Calculated properties

formula, symmetry, method, remark, result
Zr3NS4, "R-3m, no. 166", r2SCAN meta-GGA, -, density 4.29 g/cm³; energy above competing phases 138 meV/atom; cohesive energy 5.95 eV/atom; states at Fermi level 0.17 per eV per atom
PrMnNi4, Cmmm, r2SCAN meta-GGA, 4f moments left out, largest atomic moment 3.61 μB; magnetisation 0.65 T; size of the spin polarisation at Fermi level 45 %; lead of parallel spins over the best other order 41 meV per magnetic atom
Ba4Mg(CN2)4F2, "P2_1/c, no. 14", an estimate of Ce³⁺'s light (PBEsol ΔSCF and a learned potential's force constants), -, estimated Stokes shift of Ce³⁺ 0.39 eV; estimated width of each of Ce³⁺'s two emission bands at 300 K 255 meV
LiTi2N3, "Immm, no. 71", DFT (PBEsol), -, volume 9.1 Å³/atom